DFT results

crystal  space group  system  functional  remark  result  experiment
Mo₃InTe₃  P6₃/m  -  LDA  doubtful: it includes the strain energy of another functional's geometry  ΔH_f -0.2 eV/atom  -
CrFeNiCu  P4mm  (110) surface, 5.2 Å film  PBE  doubtful: it includes the strain energy of another functional's geometry  specific surface energy 2.0 J m-2  -
CdBiO2Cl  P21/m  -  PBE+D3(BJ)  -  volume per atom 19 Å³ per atom  volume 18.65 Å³/atom (293 K, diffraction)
ScNi₆C₂TeS  Pm  -  PBE  doubtful: it includes the strain energy of another functional's geometry  mixing energy relative to ScNi₆C₂Te₂ and ScNi₆C₂S₂ in the Pm structure 5.358 meV per atom  -
ZrAl3-type MgPd₃  -  Cd incorporated on the Pd sublattice (Cd_Pd) (site 1 of 3), x_Cd = 8.33%  r²SCAN  doubtful  N(E) within ~0.4 eV of E_F 0.488 states/eV per atom  -
L12 TiZn₃  Pm3̄m  -  MS2  -  N(E) within ~0.2 eV of E_F 0.749 states/eV per atom; average electron speed at the Fermi level 3.796 10⁵ m/s  -
Ti₂CN  Pmmn  -  PBEsol  -  N(E) within ~0.4 eV of E_F 0.292 states/eV per atom  -
Ga2NP  R3m  Ge substituting for P, 1 in 7  WC  -  N(E) within ~0.4 eV of E_F 0.140 states/eV per atom  -
Hf₂Ti₃CN₄  R3m  neutral N-on-C antisite (N_C), relative to the pure elements, supercell of 40 atoms  r²SCAN  -  formation energy E_f -1.8 eV  -
InGaZnO₄  R3m  (112̄0) surface plane, 6.6 Å thick film  PBEsol  -  specific surface energy 1.1 J m-2  -
Si₃Ge₂Sn  P3m1  -  PBEsol  -  volume per atom 23 Å³ per atom  -
Sr5CdO6  Pmmm  neutral Sr vacancy (site 1 of 3), 24-atom cell, from the pure elements  PBE  doubtful: it includes the strain energy of another functional's geometry  formation energy E_f 8.0 eV  -